{"compound": "ScHF2", "space_group": "No. 123", "method": "DFT (LDA)", "static εr": 9.4}
{"compound": "HfSnGe2O8", "space_group": "No. 82", "system": "under uniaxial strain of -1.6% in the [001] direction", "method": "HSE06@PBE", "theoretical Eg (direct) [eV]": 4.297}
{"compound": "InAl5P2As4", "space_group": "No. 25", "method": "GW (G0W0 from PBE)", "theoretical Eg (direct) [eV]": 1.991}
{"compound": "GdZnPb", "space_group": "No. 194", "method": "SevenNet-l3i5 (machine-learned potential)", "remark": "doubtful: it relaxed to a cell whose proportions differ from the given one's by over 8%", "elastic stiffness coefficient c44 [GPa]": 20.09, "isotropic Poisson ratio (VRH)": 0.383, "longitudinal wave speed cL in a polycrystal [km s⁻¹]": 2.705, "transverse acoustic velocity vT in polycrystalline form [km s⁻¹]": 1.178, "Debye temperature ΘD from the average sound velocity [K]": 135.3}
{"compound": "In2PAs", "space_group": "No. 31", "method": "DFT-r2SCAN", "direction-averaged hole mass mh (harmonic mean) [m₀]": 0.119}
{"compound": "Fe4Ni", "space_group": "No. 69", "method": "DFT-PBEsol", "unit-cell edge length a [angstrom]": 2.835, "lattice parameter b [angstrom]": 3.906, "lattice parameter c [angstrom]": 19.57, "density [g/cc]": 8.646, "average nearest-neighbor distance [angstrom]": 2.410}
{"compound": "Cd6S3Se2Te", "space_group": "No. 157", "system": "under uniaxial strain of +3% in the [1-100] direction", "method": "DFT (LDA)", "theoretical Eg (direct) [eV]": 0.316}
{"compound": "rorisite (CaFCl)", "space_group": "No. 129", "system": "pressure: 10 GPa", "method": "HSE06@PBE", "theoretical energy band gap [eV]": 7.04}
{"compound": "ScBa2Ni3O7", "space_group": "No. 47", "system": "pressure: 8 GPa", "method": "DFT-PBEsol", "net magnetization [μB per atom]": 0.11}
{"compound": "Mg2Cd4S3Se3", "space_group": "No. 156", "system": "pressure: 4 GPa", "method": "DFT-r2SCAN", "unit-cell edge length a [angstrom]": 4.118, "lattice parameter c [angstrom]": 20.14, "density [g/cc]": 4.668, "average nearest-neighbor distance [angstrom]": 2.492, "shortest S–neighbor distance in the first coordination shell [angstrom]": 2.392, "maximum first-shell S–neighbour separation r_max [angstrom]": 2.510}
{"compound": "Pb3SiGe4", "space_group": "No. 156", "method": "DFT-PBEsol", "volume per atom [Å³ per atom]": 28.7}
{"compound": "ReTe2", "space_group": "No. 164", "method": "revPBE", "remark": "doubtful: it includes the strain energy of another functional's geometry", "relative energy vs. the 2H polytype [meV/atom]": 114.9}
{"compound": "H4ScNF4", "space_group": "No. 140", "system": "pressure: 6 GPa", "method": "DFT (LDA)", "theoretical Eg (direct) [eV]": 6.053}
{"compound": "SrMgSe2", "space_group": "No. 166", "method": "DFT-PBEsol", "unit-cell edge length a [angstrom]": 4.125, "lattice parameter c [angstrom]": 20.17, "density [g/cc]": 4.524, "average nearest-neighbor distance [angstrom]": 2.857, "shortest Sr–neighbor distance in the first coordination shell [angstrom]": 3.047, "maximum first-shell Sr–neighbour separation r_max [angstrom]": 3.047}
{"compound": "Ag3ScF2Cl4", "space_group": "No. 139", "system": "fixed Na3ScF2Cl4 cell", "method": "PBE0", "theoretical energy band gap [eV]": 4.97}
{"compound": "Mn4GaAlB4", "space_group": "No. 12", "method": "DFT-PBE", "volume per atom [Å³ per atom]": 9.2}
{"compound": "phenacite-type Ge3N4", "system": "ε_biax = -3.6% in the (0001) plane", "method": "DFT-PBEsol", "remark": "without LO-TO splitting", "highest phonon wavenumber at q = 0 (without LO–TO splitting) [cm⁻¹]": 952, "measured": "unstrained Ge3N4 (Fd-3m): highest zone-centre phonon 854 cm⁻¹ (polycrystal, Raman)"}
{"compound": "NiPt", "space_group": "No. 221", "method": "DFT-PBE", "DOS within ~0.2 eV of EF [states/eV per atom]": 1.610}
{"compound": "GeSi4C4Sn", "space_group": "No. 156", "system": "ε_biax = +2% in the (10-10) plane", "method": "MACE-MPA-0 (machine-learned potential)", "volume per atom [Å³ per atom]": 13.8}
{"compound": "NaLiNb2O6", "space_group": "No. 146", "method": "DFT-PBE", "theoretical energy band gap [eV]": 3.25}
{"compound": "CdNiTe2", "space_group": "No. 8", "method": "DFT-PBEsol", "DOS within ~0.4 eV of EF [states/eV per atom]": 0.814}
{"compound": "Nb3C2", "space_group": "No. 194", "method": "MACE-MPA-0 (machine-learned potential)", "formation energy per atom [eV/atom]": -0.38}
{"compound": "tetragonal perovskite BaTiO3", "system": "ε_biax = +0.5% in the (001) plane", "method": "rigid-ion Morse (force field)", "remark": "doubtful", "elastic strain energy [meV/atom]": 0.410, "mean in-plane stress σ∥ (positive = tensile) [GPa]": 1.047}
{"compound": "GeSiSb2O", "space_group": "Cc", "system": "-1% uniaxial strain along [001]", "method": "DFT-PBEsol", "volume per atom [Å³ per atom]": 23.2}
{"compound": "CdBr2", "system": "two-dimensional (2D) nanosheet", "method": "DFT (LDA)", "formation energy per atom [eV/atom]": -1.14}
{"compound": "Pd2HgAg", "space_group": "C2/m", "system": "+2% biaxial strain in the (010) plane, other dimensions held", "method": "MACE-MPA-0 (machine-learned potential)", "elastic strain energy [meV/atom]": 10.36, "mean in-plane stress σ∥ (positive = tensile) [GPa]": 4.522}
{"compound": "SnGeN2", "space_group": "No. 46", "method": "RPBE+D3", "direction-averaged hole mass mh (harmonic mean) [m₀]": 0.632}
{"compound": "Zn2NCl", "space_group": "No. 156", "method": "PBE+D3(BJ)", "unit-cell edge length a [angstrom]": 3.444, "lattice parameter c [angstrom]": 6.463, "density [g/cc]": 4.508, "average nearest-neighbor distance [angstrom]": 2.055, "shortest N–neighbor distance in the first coordination shell [angstrom]": 1.884, "maximum first-shell N–neighbour separation r_max [angstrom]": 2.006}
{"compound": "BaSrTi2O6", "space_group": "Amm2", "system": "on the lattice of BaSrZr2O6", "method": "DFT-PBEsol", "theoretical energy band gap [eV]": 2.42, "measured": "BaSrTi2O6 (alloy, Pm-3m): band gap 3.46 eV (film, optical absorption edge)"}
{"compound": "AuInCl4", "space_group": "No. 166", "method": "PET-OMat-S+D3(BJ) (machine-learned potential)", "volume per atom [Å³ per atom]": 25.1}
{"compound": "Nb2AsP", "space_group": "No. 7", "method": "r²SCAN+rVV10", "remark": "doubtful: it includes the strain energy of another functional's geometry", "E − E(Cc ordering) [meV/atom]": 12.39}
{"compound": "cubic Y2O3", "space_group": "Ia-3", "system": "+2.4% biaxial strain in the (001) plane", "method": "HSE06@PBE", "theoretical Eg (direct) [eV]": 5.529, "measured": "unstrained Y2O3 (cubic, Ia-3): band gap 5.6 eV"}